Calculated properties

PBE+D3(BJ) run on GaVAs2I2 (Cm) finished: magnetic moment per atom = 0.13 μ_B/atom
PBE run on hexagonal Hf₃Sn₃N₈ (P6̄), at 10 GPa finished: CBM effective mass = 0.31 mₑ
LAK run on rhombohedral ordered Ti₀.₅Zr₀.₅O₂ (R3̄m), at 5 GPa finished: harmonic mean of the directional hole effective masses = 0.738 mₑ
r²SCAN run on hexagonal HfVN₂ (P6̄m2), -1.2% biaxial strain in the (0001) plane finished: mean atomic volume = 9.9 Å³ per atom
PBEsol run on orthorhombic ordered Hf₀.₅Ti₀.₅Si₂ (Amm2), -1% uniaxial strain along [001] finished: a = 3.604 Å, unit cell dimension b = 3.594 Å, c-axis length = 13.74 Å, ρ_calc = 6.321 g cm⁻³, average nearest-neighbor distance = 2.523 Å, shortest bond length from Ti to its first coordination sphere = 2.594 Å
LDA run on orthorhombic ordered PbSe₀.₅Te₀.₅ (Imma) (remark: doubtful: it includes the strain energy of another functional's geometry) finished: total-energy difference E − E(ordered R3̄m) = 15.12 meV per atom
r²SCAN run on monoclinic ordered Ge₀.₅Si₀.₅O₂ (C2), +4.5% uniaxial strain along [001] finished: CBM effective mass = 0.60 mₑ
PBE run on anatase hafnium oxide finished: ρ_calc = 8.213 g cm⁻³, average nearest-neighbor distance = 2.067 Å, a = 4.006 Å, c-axis length = 10.61 Å, avg. NN distance at the Hf site (6 neighbors) = 2.092 Å [measured: HfO2 (tetragonal, P42/nmc): density 10010 kg/m³, or 10.01 g/cm³]
r²SCAN run on cubic Sr₂TiFeO₆ (Fm3̄m), -1.5% uniaxial strain along [110] (remark: doubtful: the run may have ended in a false, metastable or unconverged electronic or spin state) finished: density of states within about 0.2 eV of the Fermi energy = 0.336 states/eV per atom, spin polarization around the Fermi energy = -23.08 %, maximum local spin moment = 2.428 Bohr magnetons
MACE-MPA-0 (machine-learned potential) run on orthorhombic MnFe₂Ni₅ (C222), +3% biaxial strain in the (001) plane, other dimensions held finished: energy relative to the unstrained structure = 24.55 meV per atom, average in-plane stress (σ_xx + σ_yy)/2 (tensile > 0) = 10.64 GPa
PBEsol run on tetragonal SrTi₃O₆ (P4/mmm) finished: a = 3.847 Å, c-axis length = 7.664 Å, ρ_calc = 4.792 g cm⁻³, average nearest-neighbor distance = 2.062 Å
PBEsol run on monoclinic Tl₂AuCuO₂ (C2/m) (remark: doubtful) finished: low-frequency dielectric constant = 15.8
CHGNet 0.3.0 (machine-learned potential) run on monoclinic TiVSi₄ (P2/c) finished: mean atomic volume = 13.4 Å³ per atom
PBEsol run on tetragonal potassium bifluoride, +1.5% uniaxial strain along [110], other dimensions held finished: computed energy band gap = 7.02 eV
PET-OMat-S (machine-learned potential) run on lithium niobate-type TiFeO₃ finished: mean atomic volume = 10.9 Å³ per atom [measured: TiFeO3 (R-3): volume 10.53 Å³/atom (diffraction)]
PBEsol run on rhombohedral ordered KAl₁.₅Ga₁.₅ (R3m) finished: ρ_calc = 3.517 g cm⁻³, average nearest-neighbor distance = 2.830 Å, a = 5.071 Å, c-axis length = 23.42 Å, avg. NN distance at the Al site (14 neighbors) = 3.254 Å